Task: estimate the G₀W₀@r2SCAN result for CdAlSbTe (R3m) (against: CdTe).
Answer: computed G₀W₀ quasiparticle band gap 2.00 eV

Q: What does G₀W₀@r2SCAN give for ZrSi$_2$O$_6$ (C2/c)?
A: The computed G₀W₀ quasiparticle band gap is 8.29 eV.

Task: estimate the G₀W₀@r2SCAN result for ScAsTe (Pnma).
Answer: computed G₀W₀ quasiparticle band gap 0.61 eV

Experimentally, Sr2GaSbO6 (I4/m) has a band gap of 3.83 eV (B-site ordered tetragonal double perovskite, powder, 300 K, diffuse reflectance).
Q: What does G₀W₀@r2SCAN give for Sr2GaSbO6 (I4/m)?
A: The computed G₀W₀ quasiparticle band gap is 3.96 eV.

Q: What does G₀W₀@r2SCAN give for ordered In₀.₅Ga₀.₅AlO₃ (Cm, no. 8)?
A: The computed G₀W₀ quasiparticle band gap is 5.56 eV.

Task: estimate the G₀W₀@r2SCAN result for liberite (lithium beryllium silicate).
Answer: computed G₀W₀ quasiparticle band gap 9.85 eV

Q: What does G₀W₀@r2SCAN give for CaTb$_2$Se$_4$ (P2/m) (remark: 4f levels left out)?
A: The computed G₀W₀ quasiparticle band gap is 2.55 eV.

Q: What does G₀W₀@r2SCAN give for ZnGa$_2$GeAs$_4$ (I$\bar{4}$2m)?
A: The computed G₀W₀ quasiparticle band gap is 1.32 eV.

Q: What does G₀W₀@r2SCAN give for K$_3$AsSe$_3$ (P2$_1$3)?
A: The computed G₀W₀ quasiparticle band gap is 3.96 eV.

Experiment gives Bi2OS2 (P4/nmm) a band gap of 0.99 eV (tetragonal layered, CeOBiS2 type, powder, diffuse reflectance).
Task: estimate the G₀W₀@r2SCAN result for Bi$_2$OS$_2$ (P4/nmm).
Answer: computed G₀W₀ quasiparticle band gap 1.36 eV

Q: What does G₀W₀@r2SCAN give for ordered CdTe$_{0.75}$Se$_{0.25}$ (Pmm2)?
A: The computed G₀W₀ quasiparticle band gap is 1.59 eV.

Q: What does G₀W₀@r2SCAN give for Zn(NO$_3$)$_2$·2H$_2$O (P2$_1$/c)?
A: The computed G₀W₀ quasiparticle band gap is 7.44 eV.

Q: What does G₀W₀@r2SCAN give for Tl2Te3O7 (P-1)?
A: The computed G₀W₀ quasiparticle band gap is 4.36 eV.